DFT results

MACE-MPA-0 (machine-learned potential) gives ScAl₄P₃Se₃ (Pmm2) a V/N of 24 Å³ per atom. DFT (r2SCAN) predicts that GaPTe3Se (P1) has a V/N of 32 Å³ per atom. hybrid DFT (HSE06) predicts that In₅P₂As₃ (Cm) has a V/N of 27 Å³ per atom. Experimentally, Li2S (Fm-3m) has a volume of 15.62 Å³/atom (diffraction). WC predicts that cubic lithium sulphide has a V/N of 15 Å³ per atom. DFT (r2SCAN) predicts that BaCaCu₂Zn₂ (P3̄m1) has a V/N of 23 Å³ per atom. DFT-PBEsol gives RbKNa₂MgZn₃P₄ (Cm) a V/N of 22 Å³ per atom. DFT (r2SCAN) predicts that GePbSi2C3Sn (Cm) has a V/N of 16 Å³ per atom. MACE-MPA-0 (machine-learned potential) predicts that In3Al2N2Sb3 (R3m) has a V/N of 25 Å³ per atom. When unstrained Ni3Sn (P63/mmc) is measured, the volume is 12.89 Å³/atom (diffraction). optB88-vdW gives hexagonal Ni₃Sn (biaxially strained by +1.6% in the (0001) plane) a V/N of 13 Å³ per atom. MACE-MPA-0 (machine-learned potential) gives ScAgGa₂ (P4/mmm) a V/N of 18 Å³ per atom. HSEsol predicts that Mg₂Pd₃Sb (P3̄m1) (biaxially strained by -1.2% in the (0001) plane) has a V/N of 16 Å³ per atom. PET-MAD-S 1.6 (machine-learned potential) predicts that Rb₂Li₂SeTe (P4mm) has a V/N of 29 Å³ per atom. DFT (r2SCAN) predicts that Zn₆Se₂TeS₃ (P1) has a V/N of 22 Å³ per atom. HISS gives Ir5Ru3 (P4/mmm) a V/N of 14 Å³ per atom. DFT (r2SCAN) gives Ga₄P₂AsSb (P4̄2m) a V/N of 23 Å³ per atom. DFT-PBEsol gives Ti₂W₃ (R3̄m) a V/N of 16 Å³ per atom. hybrid DFT (HSE06) predicts that Ba₃TiZr₂O₉ (P3̄m1) has a V/N of 14 Å³ per atom. DFT (LDA) gives CdZn₃Se₃Te (Cm) (uniaxial strain ε = -3% along [001]) a V/N of 24 Å³ per atom. DFT (r2SCAN) predicts that Rb2CdO2 (I4/mmm) has a V/N of 24 Å³ per atom. DFT (r2SCAN) gives Na₃ZnF₆ (R3) a V/N of 13 Å³ per atom. DFT-PBEsol gives HfPdCu (I4mm) a V/N of 16 Å³ per atom. rMS-RPBEl predicts that Sr₂PdPtO₆ (P312) has a V/N of 16 Å³ per atom. Measurements on PdCu4 (P42/m) find a volume of 12.44 Å³/atom (diffraction). vdW-DF-C09 gives PdCu4 (I4/m) a V/N of 12 Å³ per atom. Measurements on CuAl (C2/m) find a volume of 14.03 Å³/atom (diffraction). DFT (LDA) predicts that CuAl (P4/mmm) has a V/N of 13 Å³ per atom.